Simulation summary

At the DFT (r2SCAN) level, Heusler SnMnNi2 (Fm-3m, no. 225) shows an electronic density of states near the Fermi level (within about 0.2 eV) of 0.506 states/eV per atom, a Fermi-surface average of v_F of 5.754 10⁵ m/s, a spin polarization near E_F of -24.15 % and a largest single-site spin moment (m_max) of 3.729 Bohr magnetons.
According to DFT (LDA), WVO5 (I4mm, no. 107) (in the GeWO5 lattice) has an electronic density of states near the Fermi level (within about 0.2 eV) of 0.302 states/eV per atom.
According to DFT (r2SCAN), ordered Si1.5Sn0.5C (P3m1, no. 156) (biaxial ε_∥ = +1.2%, (0001) plane) has an electronic density of states near the Fermi level (within about 0.2 eV) of 0.029 states/eV per atom, an energy relative to the unstrained structure of 3.465 meV/atom and an average of the two in-plane principal stresses (tension taken as positive) of 2.947 GPa.
At the DFT (LDA) level, RuCuGa4 (Pmmm) (+1.5% biaxial strain in the (001) plane) shows an electronic density of states near the Fermi level (within about 0.2 eV) of 0.362 states/eV per atom, an energy relative to the unstrained structure of 3.582 meV/atom and an average of the two in-plane principal stresses (tension taken as positive) of 2.648 GPa.
At the PW91 level, ZrNbSi2 (Pmm2) (on the lattice of TiNbSi2) shows an electronic density of states near the Fermi level (within about 0.2 eV) of 0.517 states/eV per atom and a Fermi-surface average of v_F of 5.444 10⁵ m/s.
At the DFT (PBEsol) level, MoNi (P4/mmm, no. 123) shows an electronic density of states near the Fermi level (within about 0.2 eV) of 1.053 states/eV per atom, a Fermi-surface average of v_F of 3.951 10⁵ m/s, a shear modulus (VRH average) of 101.1 GPa, a Young's modulus (Voigt–Reuss–Hill average) of 268.8 GPa, an elastic stiffness coefficient c11 of 465.2 GPa and an elastic stiffness coefficient c12 of 109.9 GPa.
According to RPBE, Li2PbNSb (P4/mmm) has an electronic density of states near the Fermi level (within about 0.2 eV) of 0.735 states/eV per atom.
According to WC, A15 PtNb3 (under 2 GPa) has an electronic density of states near the Fermi level (within about 0.2 eV) of 1.195 states/eV per atom.
According to revTPSS, VMoN2 (P4/mmm) (at 3 GPa) has an electronic density of states near the Fermi level (within about 0.2 eV) of 0.739 states/eV per atom and a spin polarization near E_F of 13.66 %.
According to LAK, SnAu4Sb (R3, no. 146) (under 4 GPa) has an electronic density of states near the Fermi level (within about 0.2 eV) of 0.348 states/eV per atom.
According to DFT (PBE), Ru2P (P-62m, no. 189) has an electronic density of states near the Fermi level (within about 0.2 eV) of 0.912 states/eV per atom.
At the r2SCAN+rVV10 level, ReMoS4 (P-6m2, no. 187) (under 0.5 GPa) shows an electronic density of states near the Fermi level (within about 0.2 eV) of 0.536 states/eV per atom.
At the DFT (r2SCAN) level, PtNbTe4 (P2/m, no. 10) (under 4.5 GPa) shows an electronic density of states near the Fermi level (within about 0.2 eV) of 0.602 states/eV per atom.
According to DFT (r2SCAN), Ni2CoSi6 (P-3m1, no. 164) has an electronic density of states near the Fermi level (within about 0.2 eV) of 0.139 states/eV per atom.
At the DFT (PBEsol) level, Pd2LaSi3 (P6/mmm, no. 191) (in the LaPd2Ga3 lattice) shows an electronic density of states near the Fermi level (within about 0.2 eV) of 0.423 states/eV per atom.
At the DFT (PBE) level, β-FeB (biaxial ε_∥ = -2%, (001) plane) shows an electronic density of states near the Fermi level (within about 0.2 eV) of 0.802 states/eV per atom, a spin polarization near E_F of -73.27 %, a largest single-site spin moment (m_max) of 1.199 Bohr magnetons and an average of the two in-plane principal stresses (tension taken as positive) of -10.43 GPa. Measurements on unstrained FeB (Pnma) find an ordered moment of 1.1 μB (for Fe, 4 K, magnetisation).